DFT results

S4SnW (Imma, No. 74) was studied in DFT (PBEsol), where its ΔEf equals -0.48 eV/atom. A neutral O vacancy in cuprite Cu2O (supercell size: 24 atoms, chemical potential limit: O-rich) was studied in MACE-MPA-0 (machine-learned potential), where its E_f equals 2.33 eV. Within PET-OMat-S (machine-learned potential), Ba2MnCoO6 (P-3m1) is found to have a Γ-point frequency of the computational cell's topmost phonon branch of 630.0 cm⁻¹. Within DFT (PBEsol), the (100) surface of Mg5S4Te (I-4m2) (4.1 Å film) is found to have a specific surface energy of 0.46 J/m^2. B20 CrSi (001) (4.5 Å thick) was studied in DFT (r2SCAN) (remark: doubtful: it includes the strain energy of another functional's geometry), where its specific surface energy equals 1.86 J/m^2. tetragonal Si2W (001) (15.7 Å thick) was studied in PW91, where its DOS near EF (about ±0.2 eV) equals 0.378 states/eV per atom. Within EAM (force field), Co3Cu2 (001) (Immm, No. 71) (6.1 Å thick) is found to have a specific surface energy of 2.28 J/m^2. Within DFT (PBE), a sheet of As2Se3 is found to have a valence band maximum below the vacuum level of 5.19 eV. The (100) surface of Au5CuSn6 (C2/m) (13.2 Å film) was studied in DFT (r2SCAN), where its WF equals 4.68 eV. Within DFT (PBE), the (101) surface of CoIrSi4 (P4/mmm) (6.4 Å film) is found to have a WF of 5.01 eV. Ge4Pd5Pt3Si4 (Cm, No. 8) was studied in PET-OMAD-S (machine-learned potential), where its bulk modulus equals 156 GPa. Within DFT (PBE), a 2D sheet of MoS4Ta (Pm, No. 6) (1-layer) is found to have a DOS near EF (about ±0.2 eV) of 0.434 states/eV per atom. A substitutional Nb impurity at the Ti site in HfO4Ti (P21, No. 4) (doped with 12.5% niobium) was studied in DFT (PBEsol) (remark: doubtful), where its total spin moment ms of the cell equals 1 μB. Within PET-OMat-S (machine-learned potential), FeMnNi4Pt2 (I4/mmm, No. 139) is found to have a bulk modulus of 172 GPa. BiCo3InS2 (R-3m, No. 166) was studied in DFT (LDA), where its DOS near EF (about ±0.4 eV) equals 0.607 states/eV per atom, its spin polarisation in the vicinity of the Fermi level equals 1.58 % and its max. atomic spin moment ms equals 0.271 μB. Within DFT (r2SCAN), a neutral Si vacancy (site 3 of 5) in GeN8Si5 (Pm, No. 6) (periodic cell with 28 atoms) is found to have a total spin moment ms of the cell of 3.999 μB. A neutral Al-on-Ru antisite in Al3Ru2 (I4/mmm, No. 139) (periodic cell with 25 atoms) was studied in LAK, where its DOS near EF (about ±0.4 eV) equals 0.279 states/eV per atom. Within DFT (r2SCAN), Ca2Cl2CuO2 (100) (I4/mmm, No. 139) (3.8 Å thick) is found to have a WF of 5.28 eV. Within rev-vdW-DF2, GeSe2Sn (P21/m, No. 11) is found to have a ΔEf of -0.35 eV/atom. A 2D sheet of GeSSe3Sn (Pm, No. 6) (2L) was studied in DFT (LDA) (remark: doubtful), where its valence band maximum below the vacuum level equals 5.85 eV. Within DFT (PBEsol), the (11-20) surface of K5Cl3Br2 (R-3m) (6.8 Å film) is found to have an E_vac − E_CBM of 1.58 eV. A neutral As vacancy (site 2 of 3) in Al2AsP (P3m1, No. 156) (48-atom host supercell, chemical potentials taken from the elemental phases) was studied in MACE-MPA-0 (machine-learned potential), where its E_f equals 3.28 eV. monoclinic O2Zr (001) (P21/c, No. 14) (10.3 Å thick) was studied in HSE06@PBE, where its theoretical VBM–CBM gap equals 5.45 eV. Experimentally, bulk O2Zr (P21/c) has a band gap of 5.5 eV. A neutral O vacancy in layered LiO2Ti (28-atom host supercell, chemical potentials taken from the elemental phases) was studied in WC (remark: doubtful: it includes the strain energy of another functional's geometry), where its E_f equals 6.09 eV.